Formula & Symmetry & Case & Functional & Calculated smallest direct gap [eV] & observed \\
\hline
BiNbO4 & Cmc21 & ε = +2.25% along [010], all other strain components zero & hybrid DFT (HSE06) & 3.978 & BiNbO4 (P-1): optical gap 3.36 eV (at an unstated temperature, by diffuse reflectance, on a polycrystal) \\
In2TeS4 & C2/m & biaxial ε_∥ = -1.5%, (001) plane & rVV10 & 1.064 & - \\
Zn4SnGeO8 & F-43m & - & DFT (PBEsol) & 0.911 & - \\
Ruddlesden-Popper Sr2TiO4 & I4/mmm & +1.5% biaxial strain in the (110) plane, other dimensions held & DFT (PBEsol) & 2.119 & - \\
B3NP2 & Imm2 & uniaxial strain ∥ [010]: -1.5% & M11-L & 1.649 & - \\
AgBC4N4 & P-43m & uniaxial strain ∥ [111]: +1.5% & RS-DDH & 8.226 & - \\
K4NiSb2S8 & P-1 & at the lattice parameters of K4NiP2S8 & BEEF-vdW & 0.978 & - \\
HgPbS & P3m1 & - & SCAN0 & 1.973 & - \\
YNbO4 & P2/c & - & DFT (PBEsol) & 3.733 & YNbO4 (C2/c): band gap 4.1 eV \\
Lu2S2Te & Immm & at the lattice parameters of Sc2S2Te & r²SCAN0 & 3.330 & - \\
ScGa4N5 & I4/m & - & mBJ & 3.304 & - \\
beta-TaNO & - & biaxial ε_∥ = -1%, (001) plane & DD-r²SCANH & 3.483 & unstrained TaNO (P21/c): smallest direct gap 2.67 eV (powder, optical) \\